DFT results

When Si (Fd-3m) is measured, the volume is 20.02 Å³/atom (300 K, diffraction). With GGA-PBEsol, we obtain for monoclinic Si in C2/m a volume of 20.8 Å³/atom.